DFT results

PBE+D3(BJ) predicts that BiSb3Te6 (space group Cm, no. 8) (remark: doubtful: the k-mesh, or the interpolation on it, may be too coarse) has an average DOS within approximately ±0.2 eV of the Fermi level of 0.042 states/eV per atom.
When Co (cubic close-packed (fcc), nanocrystalline, Fm-3m) is measured, the ordered moment is 1.8 μB (film, 21.6 nm, for Co, 300 K, SQUID magnetometry). DFT (PBE) gives fcc Co (+1% biaxial strain parallel to (110)) an average DOS within approximately ±0.2 eV of the Fermi level of 1.209 states/eV per atom, an average electron speed at the Fermi level of 3.638 10⁵ m/s, a spin polarisation of the electronic states near the Fermi level of -74.46 %, a largest on-site spin moment of 1.652 μ_B, an E(ε) − E(0) of 2.819 meV/atom and a mean in-plane stress σ∥ (positive = tensile) of 4.117 GPa.